Simulation summary

## HfNb3N4 (Pmm2)
MACE-MPA-0 (machine-learned potential) results
average volume per atom: 11.0 Å³ per atom

## zinc metavanadate (Amm2, #38), +2% (001) biaxial strain
EV93 results
computed band gap: 1.83 eV
experiment: unstrained ZnV2O6 (C2/m): band gap = 2.09 eV (powder, diffuse reflectance)

## Al1 Pd2 V1 (Fm-3m, #225), in the VNi2Al lattice
SCAN+rVV10 results
net magnetization: 0.53 Bohr magnetons per atom

## Ga4P2AsSb (P3m1), +1% uniaxial strain along [1-100]
HSE06 results
computed band gap: 0.22 eV

## Cd1 Mg2 Pt3 Zn2 (Immm, #71)
SevenNet-0 (machine-learned potential) results
remark: without LO-TO splitting
highest-frequency Γ mode without LO–TO splitting: 240 cm⁻¹

## C3 Ge5 (Cm, #8)
LDA results
density of states within about 0.2 eV of the Fermi energy: 0.110 states/eV per atom

## K3 Na4 Rb1 S4 (I4mm, #107)
r2SCAN results
highest zone-center phonon frequency of the computed cell: 243.9 cm⁻¹
KNaS–RbNaS mixing energy (P4/nmm endmembers as reference): 2.727 meV atom⁻¹

## Ag1 Au1 Br4 (C2/c, #15)
HSE06+D3(BJ) results
average electron effective mass: 0.70 m0

## Ru3 V1 (P6_3/mmc, #194)
HSE06 results
density of states within about 0.2 eV of the Fermi energy: 1.068 states/eV per atom

## Au2 Li1 Si1 (Fm-3m, #225)
HSE12s+SOC results
remark: without LO-TO splitting
highest-frequency Γ mode without LO–TO splitting: 363 cm⁻¹

## Au1 Ni1 Sn1 (I4/mmm, #139)
HSE06 results
heat of formation: -0.09 eV per atom

## Al3 Ni1 Ta2 (P6_3/mmc, #194), P = 20 GPa
r2SCAN results
ab-plane electron-phonon resistivity at 300 K: 22.87 μΩ-cm
phonon-limited resistivity along the c axis at 300 K: 6.336 μΩ-cm
λ: 0.119
electron mean free path (EMFP) at 300 K: 18.65 nm